DFT results

At the PBEsol level, Y2Cr2Si3 (space group C2/m, monoclinic) shows a frequency of the lowest Γ-point optical mode (negative values denote imaginary frequencies) of 102.2 1/cm.
According to r2SCAN, MnGa2Al6 (space group P-62c, hexagonal) has a V/N of 15 Å³ per atom.
According to r2SCAN+rVV10, C6H3Cl3 (space group C2/c, monoclinic) (at 2 GPa) has a harmonic average of the effective mass of holes over crystal directions of 1.490 m_e.
At the PET-OMat-S (machine-learned potential) level, Ta3B4 (space group Immm, orthorhombic) (+4.5% shear strain between [100] and [001]) shows a strain energy of 13.55 meV atom⁻¹ and a shear component of the stress tensor of 9.349 GPa.
At the AM05 level, Ir3RuO8 (space group Immm, orthorhombic) (+3% uniaxial strain along [100]) shows a density of states within about 0.4 eV of the Fermi energy of 0.482 states/eV per atom.
According to PBEsol, Sr2LaRuO6 (space group P4/mmm, tetragonal) has a V/N of 15 Å³ per atom.
At the mBEEF level, alpha-UB2C (remark: doubtful: it includes the strain energy of another functional's geometry) shows a ΔHf of -0.3 eV atom⁻¹.
At the vdW-DF3-opt1 level, BaPbNCl (space group Pmm2) (at 6 GPa) shows a density of states within about 0.2 eV of the Fermi energy of 0.220 states/eV per atom and a Fermi velocity averaged over the Fermi surface of 4.808 10⁵ m/s.
According to HSE06, Al2B6N5P3 (space group P3m1, trigonal) (+1% uniaxial strain along [1-100]) has an optical absorption threshold at 10 per micron of 4.339 eV, a reflectivity at 589 nm of 19.41 %, a 589 nm refractive index of 2.575, an absorption index k at 589 nm of 0.016, a 193 nm refractive index of 3.264 and an absorption index k at 193 nm of 0.996.
According to EAM (force field), Co2Cu4Al (space group C2/m) (-3% biaxial strain in the (001) plane, other dimensions held) (remark: doubtful: it relaxed to a cell whose proportions differ from the given one's by over 8%) has a strain energy of 16.14 meV atom⁻¹ and a mean in-plane stress σ∥ (positive = tensile) of -7.728 GPa.
At the HSE06 level, H4MnO2Cl2 (space group C2/m, monoclinic) (remark: not the ground state) shows a total magnetic moment per atom of 0.6 μB per atom.
According to r2SCAN, Ni3GeSe4 (space group Fmm2, orthorhombic) has a calculated E_gap of 0.0 eV.
According to PBEsol+DMFT, Sr2MnWO6 (space group P21/c, monoclinic) (remark: not the ground state) has a calculated E_gap of 2.6 eV.
According to SOGGA, Hf5Mn4Cu (space group P4/mmm, tetragonal) (+1.2% uniaxial strain along [110]) has a total magnetic moment per atom of 0.2 μB per atom.
At the r2SCAN+SOC level, TiMnS8 (space group P422, tetragonal) shows a calculated E_gap of 0.0 eV.
At the HSE06 level, Ba2Cl3Br (space group P-3m1) shows a density ρ of 4.176 g cm⁻³, a mean distance to the closest neighbouring atom of 3.217 Å, an a of 5.267 Å and a mean distance between the Cl site and its first-shell neighbors of 3.341 Å.
At the r2SCAN level, BaPb2Te3 (space group P-3m1, trigonal) (+1% biaxial strain in the (0001) plane) shows a CBM effective mass of 0.21 m_e.
According to PBEsol, CdMnTe2 (space group Cm) (+2% biaxial strain in the (001) plane) (remark: doubtful) has a harmonic average of the effective mass of holes over crystal directions of 0.369 m_e.
At the r2SCAN level, CdHfNbC (space group P2/m, monoclinic) shows a bulk modulus K of 134 GPa.
At the PBEsol level, AuInGeSe2S2 (space group C2, monoclinic) (-0.8% uniaxial strain along [100]) shows a calculated lowest direct bandgap of 0.612 eV.
According to r2SCAN, Ba2Mg5Si3 (space group P4mm, tetragonal) has a V/N of 26 Å³ per atom.
According to r2SCAN, Ru2Co3Ni (space group Pm, monoclinic) (at 3 GPa) has a total magnetic moment per atom of 1.1 μB per atom.
According to HSE06, Zr6AgSn (space group Pm-3) (remark: doubtful: it includes the strain energy of another functional's geometry) has a ΔHf of -0.2 eV atom⁻¹.
At the LDA level, Na2LiSbTe4 (space group I-4, tetragonal) (remark: doubtful: the gap is so narrow that the bands may be inverted) shows a CBM effective mass of 0.77 m_e.
According to MACE-MPA-0 (machine-learned potential), CoNi3Cu4 (space group P4mm) (remark: without LO-TO splitting) has a highest optical phonon frequency at Γ of 257 1/cm.
At the rMS-RPBEl level, La3Ni4Ga2 (space group C2/m) (+0.8% biaxial strain in the (100) plane) shows a density of states within about 0.2 eV of the Fermi energy of 0.768 states/eV per atom.
At the r2SCAN level, CsPtO6I (space group P312, trigonal) shows a calculated E_gap of 2.5 eV.
According to PBEsol+DMFT, CoMn (space group P4/mmm, tetragonal) has a largest lasting magnetic moment of any d shell in the paramagnetic regime of 1.144 Bohr magnetons, a largest instantaneous d-shell magnetic moment of 2.317 Bohr magnetons and a ratio of the quasiparticle effective mass to the band mass of 2.277.
At the evGW0@r2SCAN level, Bi2Sb4SeTe8 (space group Cm, monoclinic) shows a calculated E_gap of 0.5 eV.
At the r2SCAN level, rock-salt LaSb (space group Fm-3m) shows a V/N of 35 Å³ per atom. In experiments on it, the volume is 34.17 Å³/atom (diffraction).
At the HSE06 level, Ca8Co (space group Fm-3m, cubic) (remark: without LO-TO splitting) shows a highest optical phonon frequency at Γ of 191 1/cm.
According to MS-B86bl, TaPt7 (space group Fm-3m) (on the lattice of TaIr7) has a density of states within about 0.2 eV of the Fermi energy of 0.884 states/eV per atom.